Li2MgCl4 (space group Cmmm) / PET-OMat-S (machine-learned potential) (remark: without LO-TO splitting) / highest-frequency Γ mode without LO–TO splitting 366 cm⁻¹
gamma-ZrH (space group P42/mmc), -0.8% biaxial strain in the (001) plane / DFT (LDA) (remark: without LO-TO splitting) / highest-frequency Γ mode without LO–TO splitting 1393 cm⁻¹
Li2SiTe3 (space group Imm2) / DFT-PBEsol (remark: without LO-TO splitting) / highest-frequency Γ mode without LO–TO splitting 392 cm⁻¹
BaNiSnGe2 (space group I4mm) / SevenNet-l3i5 (machine-learned potential) (remark: without LO-TO splitting) / highest-frequency Γ mode without LO–TO splitting 177 cm⁻¹
Sn4Zr4CN (space group C2/m) / DFT-PBEsol (remark: without LO-TO splitting) / highest-frequency Γ mode without LO–TO splitting 446 cm⁻¹
CrSi2 (space group Fddd) / SevenNet-0 (machine-learned potential) (remark: without LO-TO splitting) / highest-frequency Γ mode without LO–TO splitting 334 cm⁻¹; vs experimental value: CrSi2 (P6222): highest zone-centre phonon = 456 cm⁻¹ (the highest Raman-active mode, at 295 K, by Raman spectroscopy, on a single crystal)
CIN (space group Pmmn) / r²SCAN+D3(BJ) (remark: without LO-TO splitting) / highest-frequency Γ mode without LO–TO splitting 2221 cm⁻¹; vs experimental value: CIN (R3m): highest zone-centre phonon = 2172 cm⁻¹ (78 K, Raman)
In4AlP4Sb (space group Imm2) / GAM (remark: without LO-TO splitting) / highest-frequency Γ mode without LO–TO splitting 382 cm⁻¹